Simulation summary

PBEsol0 gives Pb₃Se₂Sn₂Te₃ (space group R3m, rhombohedral) (-1.6% uniaxial strain along [1-100]) a theoretical band-gap energy of 0.7 eV.

HISS gives CuRu₂ (space group I4/mmm, tetragonal) (on the lattice of Ru2Pt) a theoretical band-gap energy of 0.0 eV.

DD-r²SCANH predicts that open-framework Si (Si24) (space group Cmcm) (+0.5% biaxial strain in the (010) plane) has a theoretical band-gap energy of 1.1 eV. As measured, unstrained Si (Cmcm) has a band gap of 1.29 eV (powder, optical absorption edge).

DFT (PBEsol) predicts that AlH₆K₂Li (space group Fm-3m, cubic) (at 1.5 GPa) has a theoretical band-gap energy of 2.4 eV.

HISS predicts that AlBiGaSb (space group Cc, monoclinic) has a theoretical band-gap energy of 0.9 eV.

hybrid DFT (HSE06) gives CdO₃Zr (space group Pnma, orthorhombic) a theoretical band-gap energy of 4.2 eV.

LAK gives PbSiCSn (space group P3m1) a theoretical band-gap energy of 0.0 eV.

HSEsol predicts that CMgTi₂ (space group R3m, rhombohedral) has a theoretical band-gap energy of 0.0 eV.

hybrid DFT (HSE06) gives Au₄Sc (space group I4/m, tetragonal) (+2.4% uniaxial strain along [110]) a theoretical band-gap energy of 0.0 eV.

DFT (LDA) gives As₂BaO₈Zr (space group P-3, trigonal) a theoretical band-gap energy of 4.0 eV.

GW (G0W0@r²SCAN) predicts that rutile O₂Sn (+1.2% uniaxial strain along [001]) has a theoretical band-gap energy of 2.9 eV. In the lab, unstrained O2Sn (P42/mnm) shows a band gap of 3.5 eV (approximate).

r²SCAN+D4 predicts that Au₂HgSiTe₄ (space group I-42m, tetragonal) has a theoretical band-gap energy of 0.0 eV.

HLE17 gives Bi₃Br₂ISr₆ (space group C2/m, monoclinic) a theoretical band-gap energy of 1.6 eV.

DSH predicts that full-Heusler Fe₂SiTi has a theoretical band-gap energy of 2.0 eV. When Fe2SiTi (full Heusler L2_1, Fm-3m) is measured, the band gap is 0.4 eV (film, 300 K, optical absorption).

HSEsol gives Hf₃Se (space group Cmcm, orthorhombic) a theoretical band-gap energy of 0.0 eV.

HSEsol predicts that Ru₂SiZr (space group Fm-3m, cubic) has a theoretical band-gap energy of 0.9 eV.